DFT results

Formula	Space group	Case	Theory	Remark	Result	lab value
SnMn2W	Fm-3m	(110) surface plane, 4.3-Å-thick slab	PBE	doubtful	density of electronic states g(E) within roughly 0.2 eV on either side of the Fermi level 1.786 states/eV per atom	-
Ti2HfSr3O9	P-3m1	Bi substituting for Ti (Bi_{Ti}), 1 of 4 replaced	LDA	doubtful	net spin magnetisation per cell 0.441 μB; maximum atom-resolved spin moment 0.090 μB	-
rocksalt ZrN	Fm-3m	(110) surface plane, 6.4-Å-thick slab	PBEsol	-	density of electronic states g(E) within roughly 0.2 eV on either side of the Fermi level 0.461 states/eV per atom	-
monoclinic ZrO2	-	(010) surface plane, 10.5-Å-thick slab	PBE	-	calculated bandgap 1.99 eV	bulk ZrO2 (P21/c): band gap 5.5 eV
NbHfN2	Pmmn	(001) surface plane, 10.5-Å-thick slab	PBEsol	-	density of electronic states g(E) within roughly 0.2 eV on either side of the Fermi level 0.382 states/eV per atom	-
rhombohedral GaF3	-	-	HSE06	-	calculated width of the largest electronic gap close to E_F 7.107 eV; calculated highest occupied to lowest unoccupied eigenvalue gap 7.107 eV	band gap 9.6 eV (rhombohedral)
Ni3Co2Fe3	Pm	-	PET-OMat-S (machine-learned potential)	-	heat of formation 0.00 eV atom⁻¹	-
ZnHgSSe	P3m1	(11-20) surface plane, 8.0-Å-thick slab	PBE	-	conduction band minimum below the vacuum level 4.26 eV	-